First-principles data

crystal, symmetry, case, experimental value, functional, remark, result
Ni2RuSi6, "I4/mmm, tetragonal", -, -, DFT (PBE), -, lattice constant a 3.892 Å; lattice constant c 16.59 Å; density 5.111 g/cm³; mean distance to the nearest neighbour 2.372 Å; shortest distance between two atoms 2.332 Å
AlScInYN4(010) surface, "Cm, monoclinic", film thickness 8.8 Å, -, DFT-LDA, -, ionization energy 4.49 eV
BiSbTe3, "R3m, rhombohedral", "2D slab, 2 layers thick", -, DFT-LDA, -, cleavage energy 0.31 J/m²
In3GaN4, P-43m, -, -, GFN1-xTB (tight binding), -, bulk modulus 81 GPa
B2NAs(010) surface, "C2/m, monoclinic", film thickness 4.0 Å, -, DFT (PBEsol), -, mean distance to the nearest neighbour 1.541 Å; distance between the film's outermost nuclei 2.767 Å; shortest distance between two atoms 1.337 Å
β-trilithium vanadate, -, -, -, r2SCAN+rVV10, doubtful, hole mass (harmonic mean over directions) 2.850 m_e
Sn2GeSi5C4, "Pm, monoclinic", -, -, DFT (PBEsol), -, density of states within about 0.4 eV of the Fermi level 0.202 states/eV per atom
In3P2Sb, C2221, -, -, DFT (PBE), -, formation energy -0.16 eV per atom
Ag (metallic silver), "R-3m, rhombohedral", -, -, LDA (VWN), -, density of states within about 0.2 eV of the Fermi level 0.274 states/eV per atom; mean Fermi velocity 13.18 10⁵ m/s
hexagonal lanthanum trichloride(0001) surface, -, film thickness 10.8 Å, bulk LaCl3 (P63/m): band gap 7.0 eV, HSE06 hybrid DFT, -, calculated band gap 5.66 eV
AlGaPSb, "P3m1, trigonal", -, -, DFT (PBE), doubtful, elastic constant C44 27.83 GPa; Poisson's ratio (Hill average) 0.265; Vickers hardness (empirical estimate) 4.734 GPa; longitudinal speed of sound in a polycrystal 4.909 km/s; transverse speed of sound in a polycrystal 2.775 km/s; elastic Debye temperature 312.5 K
Li2NiO2, Immm, "neutral Li vacancy, 45-atom cell", -, r2SCAN meta-GGA, -, net spin moment of the cell 1 μB; largest spin moment on one atom 0.104 μB